In the lab, ZnTe (F-43m) at ambient pressure shows an electron mass of 0.13 m_e. At the PBE+U level, ZnTe in F-43m (at 1.5 GPa) shows a mean electron effective mass of 0.10 m_e.

In experiments on unstrained AgInO2 (R-3m), the volume is 14.63 Å³/atom (diffraction). At the DFT-PBE level, 3R-AgInO2 (biaxially strained by +3% in the (0001) plane) shows a volume of 16.0 Å³/atom.

According to PET-OMat-S (machine-learned potential), Ti3Ta3Al2 in R32 has a lowest optical phonon at the zone centre (negative if imaginary) of 78.45 cm⁻¹.

As measured, unstrained CsAu (CsCl type, Pm-3m) has an optical gap of 2.6 eV (298 K). At the DFT-PBEsol level, CsAu in Pm-3m (biaxially strained by +0.8% in the (110) plane) shows a theoretical band gap of 0.78 eV.

In experiments on NaI (Fm-3m), the volume is 33.90 Å³/atom (diffraction). At the DFT-PBEsol level, NaI in Fm-3m shows a volume of 32.6 Å³/atom.

When CaSe (Fm-3m) is measured, the bulk modulus is 51 GPa (equation of state). At the DFT-PBE level, rock salt CaSe shows a bulk modulus of 48 GPa.

According to DFT (r2SCAN), SnP in I4mm has a resistivity times mean free path, ρλ (in the basal plane) of 8.912 10⁻¹⁶ Ω m² and a resistivity times mean free path, ρλ (along c) of 69.11 10⁻¹⁶ Ω m².

Experimentally, RbI (Fm-3m) at ambient pressure has a Young's modulus of 13 GPa (polycrystal, 298 K). Experimentally, RbI (NaCl structure, Fm-3m) at ambient pressure has a C12 of 3.7 GPa (single crystal, 298 K, adiabatic, ultrasonic). Experimentally, RbI (cubic, Fm-3m) at ambient pressure has a C11 of 25.56 GPa (single crystal, 300 K). Experimentally, RbI (rock salt, Fm-3m) at ambient pressure has a shear modulus of 5.02 GPa (300 K, Hill average of measured single-crystal constants, ultrasonic pulse). At the DFT-PBEsol level, rock-salt RbI in Fm-3m (at 2 GPa) shows a hole mass (harmonic mean over directions) of 0.860 m_e, a shear modulus (Hill average) of 6.38 GPa, a Young's modulus (Hill average) of 17.36 GPa, an elastic constant C11 of 52.28 GPa and an elastic constant C12 of 4.77 GPa.

According to PBE0@PBE, B2AsSb in R3m (+3% uniaxial deformation along [0001], cell otherwise fixed) has a theoretical smallest direct gap of 2.853 eV.

At the GFN1-xTB (tight binding) level, GeSiC2 in R3m shows a hole mass (harmonic mean over directions) of 0.475 m_e.

Experimentally, NbN (Fm-3m) has a volume of 10.52 Å³/atom (diffraction). At the DFT (r2SCAN) level, NbN in P63mc shows a volume of 13.1 Å³/atom.

According to PET-OMAD-S (machine-learned potential), cubic Li2S has a Poisson's ratio (Hill average) of 0.175, a longitudinal speed of sound in a polycrystal of 6.850 km/s, a transverse speed of sound in a polycrystal of 4.300 km/s and an elastic Debye temperature of 571.0 K.

According to DFT-PBEsol, LiAg in Pm-3m (with the lattice vectors of MgAg) (remark: doubtful) has a mean Fermi velocity of 9.027 10⁵ m/s.

Experiment gives YAu (Pm-3m) a volume of 22.54 Å³/atom (diffraction). At the PET-OMAD-S (machine-learned potential) level, CsCl-type YAu shows a volume of 22.3 Å³/atom.

At the PET-OMAD-S (machine-learned potential) level, Ti2FeRe in P4/mmm shows a transverse speed of sound in a polycrystal of 2.781 km/s and an elastic Debye temperature of 388.1 K.

According to PBE+D3, B3 AlAs (at a pressure of 2 GPa) has a hole mass (harmonic mean over directions) of 0.245 m_e.